Simulation summary

As measured, Ce3Al (P63/mmc) has a volume of 29.27 Å³/atom (diffraction). Within vdW-DF-cx, hexagonal Ce3Al in No. 194 is found to have a volume of 24.4 Å³/atom.
In experiments on AlH3 (Pnnm), the volume is 9.52 Å³/atom (293 K, diffraction). α-alane (aluminum trihydride) was studied in vdW-DF2, where its volume equals 9.3 Å³/atom.
tetragonal K3NaSn3Se8 in No. 125 was studied in DFT (PBE), where its lattice constant a equals 8.375 Å and its lattice constant c equals 13.920 Å.
Within LAK, orthorhombic cobalt monoboride in No. 62 is found to have an energy of formation of -0.07 eV/atom.
Within DFT (PBEsol), beryllonite (sodium beryllium phosphate) is found to have a lattice constant a of 8.145 Å, a lattice constant b of 7.819 Å, a lattice constant c of 16.373 Å and a cell angle β of 119.76 degrees.
Experiment gives RbCoF3 (Pm-3m) a = 4.127 Å (cubic perovskite). Within r2SCAN0, cubic perovskite rubidium cobalt trifluoride is found to have a lattice constant a of 4.099 Å.
In experiments on Bi2S3 (Pnma), the volume is 25.35 Å³/atom (diffraction). bismuthinite (bismuth sulphide) in No. 62 was studied in optB86b-vdW, where its volume equals 24.9 Å³/atom.
When Cu2SnS3 (Cc) is measured, the formation enthalpy is -263.8 kJ/mol, or -0.4557 eV/atom (powder, measured enthalpy of 2CuS + SnS reaction). mohite (dicopper tin trisulfide) was studied in DFT (PBEsol), where its energy of formation equals -0.36 eV/atom.